Calculated properties

GeO6Si2 in C222, +1% [001] uniaxial strain by HSE06@PBE => calculated minimum direct band gap 6.562 eV
WMo3S8 in P-6m2, +1% biaxial strain in the (0001) plane by PBE+D3(BJ) => calculated minimum direct band gap 1.461 eV
cubic magnesium hexafluorozirconate by DFT (PBE) => calculated minimum direct band gap 6.776 eV
zinc(II) oxide by HSE06@PBE => calculated minimum direct band gap 2.566 eV [experiment: band gap 3.28 eV (powder, 300 K, photoluminescence)]